[HSE06] Sc4CS3 in Cmmm, #65 (remark: without LO-TO splitting): highest optical phonon frequency at Γ = 485 cm^-1
[PBEsol] YBaF5 in P4/mmm, #123, under biaxial strain of -0.75% in the (001) plane (remark: without LO-TO splitting): highest optical phonon frequency at Γ = 430 cm^-1
[PBEsol] Sn3CSi in R3m, #160 (remark: without LO-TO splitting): highest optical phonon frequency at Γ = 704 cm^-1
[MACE-MPA-0 (machine-learned potential)] CuPt4 in I4/m, #87 (remark: without LO-TO splitting): highest optical phonon frequency at Γ = 171 cm^-1
[r2SCAN] ordered Sn0.25Ge0.75S0.5Se0.5 in R3m, #160, external pressure of 6 GPa (remark: without LO-TO splitting): highest optical phonon frequency at Γ = 273 cm^-1
[LDA] CuBTe2 in I-42d (remark: without LO-TO splitting): highest optical phonon frequency at Γ = 545 cm^-1
[SevenNet-l3i5 (machine-learned potential)] B3AlP3As in Amm2, #38, external pressure of 1.5 GPa (remark: without LO-TO splitting): highest optical phonon frequency at Γ = 762 cm^-1
[r2SCAN] full-Heusler AlFeCo2, ε_[111] = +1.5%, uniaxial (remark: without LO-TO splitting): highest optical phonon frequency at Γ = 363 cm^-1
[PBEsol] AlBAs2 in R3m (remark: without LO-TO splitting): highest optical phonon frequency at Γ = 633 cm^-1
[PBEsol+D3(BJ)] zinc-blende GaN in F-43m, +1.5% shear strain between [110] and [001] (remark: without LO-TO splitting): highest optical phonon frequency at Γ = 554 cm^-1; vs observed: unstrained GaN (F-43m): highest zone-centre phonon = 552 cm⁻¹
[PBEsol] Tl2AlZn3Y3La3 in Imm2, #44 (remark: without LO-TO splitting): highest optical phonon frequency at Γ = 239 cm^-1
[PET-OMAD-S (machine-learned potential)] LaCu in Pnma (remark: doubtful: it relaxed to a cell whose proportions differ from the given one's by over 8%; without LO-TO splitting): highest optical phonon frequency at Γ = 244 cm^-1